| formula | space group | system | method | remark | V/N [A^3/atom] | experimental value |
|---|---|---|---|---|---|---|
| Pt5SnP | P4/mmm, no. 123 | - | DFT-LDA | - | 15.5 | - |
| Ta2AsP | Imm2 | - | DFT (PBEsol) | - | 16.2 | - |
| Cs3Li3Bi2 | R-3m, no. 166 | - | WC | - | 39.7 | - |
| Ca2AuSb | P4/mmm | - | vdW-DF3-opt1 | - | 25.1 | - |
| Mg2AgZn2Hg | C2/m, no. 12 | - | HSE06 hybrid DFT | - | 18.6 | - |
| potassium silanide (KSiH3) | P21/m, no. 11 | - | WC | - | 15.0 | KSiH3 (Pnma): volume = 16.26 Å³/atom (diffraction) |
| Zr4GeC2S | P-6m2, no. 187 | - | r2SCAN meta-GGA | - | 16.1 | - |
| nickel diselenide (NiSe2) | P-3m1, no. 164 | (0001) biaxial strain, ε = +1.2% | rVV10 | - | 19.2 | unstrained NiSe2 (Pa-3): volume = 17.67 Å³/atom (diffraction) |
| MgYScHfO6 | R3 | -2.4% biaxial strain in the (0001) plane | r2SCAN meta-GGA | - | 11.8 | - |
| BaSr3O4 | P63/mmc, no. 194 | - | PET-OMAD-S (machine-learned potential) | - | 17.5 | - |
| In4BiSb3 | P-43m, no. 215 | +2.4% [001] uniaxial strain | CAM-B3LYP | doubtful: the cell may not be fully relaxed | 35.5 | - |
| InAl4P4As | R3m, no. 160 | -2% [1-100] uniaxial strain | MACE-MPA-0 (machine-learned potential) | - | 22.1 | - |
| FrNiH | Cmcm, no. 63 | - | r2SCAN+rVV10 | - | 23.5 | - |
| SrGe2Se3 | P-3m1, no. 164 | - | MS-B86bl | - | 25.5 | - |
| antifluorite potassium sulfide | - | - | DFT-LDA | - | 31.1 | volume = 33.65 Å³/atom (diffraction) |
| HfZrS2Se2 | Cm, no. 8 | - | rev-vdW-DF2 | - | 23.6 | - |
| PbSi3CGe3 | Amm2, no. 38 | (010) biaxial strain, ε = +0.75% | HSE06 hybrid DFT | - | 19.2 | - |
| V3In | Pm-3n | - | HSE06 hybrid DFT | - | 14.9 | - |
| ZnSiN2 | R-3m | -0.5% uniaxial strain along [11-20] | rMS-RPBEl | - | 8.7 | - |
| Cu3InAl2 | P4/mmm, no. 123 | - | DFT (PBEsol) | - | 14.2 | - |
| InSnSb | F-43m, no. 216 | - | r2SCAN meta-GGA | - | 30.9 | - |
| TmBi2O4Br | P4/mmm, no. 123 | - | PBEsol+U | - | 16.8 | volume = 16.95 Å³/atom (diffraction) |
| Au3Cu5 | Cmmm | - | MACE-MPA-0 (machine-learned potential) | - | 14.4 | - |
| Zr2NiAg | Fm-3m, no. 225 | - | DFT-LDA | - | 17.3 | - |